DFT results

1. C3SiTiV (P3m1): GGA-PBEsol volume 11.4 Å³ per atom
2. Ag2Au (I4/mmm): r²SCAN volume 17.3 Å³ per atom
3. Co3MnNi (Cm): MACE-MPA-0 (machine-learned potential) volume 11.3 Å³ per atom
4. GaIrRhZn (F-43m), -3% (110) biaxial strain: MACE-MPA-0 (machine-learned potential) volume 13.4 Å³ per atom
5. AlRu2Sc (Fm-3m): AM05 volume 14.5 Å³ per atom
6. Ga2Al3P2Sb3 (R3m), at 1.5 GPa: r²SCAN volume 24.9 Å³ per atom
7. NbAu2 (P6/mmm), at 12 GPa: vdW-DF-cx volume 16.1 Å³ per atom [measured: NbAu2 (P6/mmm) at ambient pressure: volume 16.89 Å³/atom (diffraction)]
8. ordered Ba0.5Sr0.5GaSn (P4mm): r²SCAN+SOC volume 30.9 Å³ per atom
9. wolframite-type MgWO4 (P2/c): PET-OMAD-S (machine-learned potential) volume 11.0 Å³ per atom [measured: volume 10.98 Å³/atom (diffraction)]
10. LiAlO2 (P3m1): r²SCAN volume 8.6 Å³ per atom [measured: LiAlO2 (P41212): volume 10.43 Å³/atom (345 K, diffraction)]
11. ordered Cd0.5Zn0.5S (P-4m2): MS1 volume 22.6 Å³ per atom
12. In4SbSn (P4/mmm): r²SCAN+SOC volume 27.0 Å³ per atom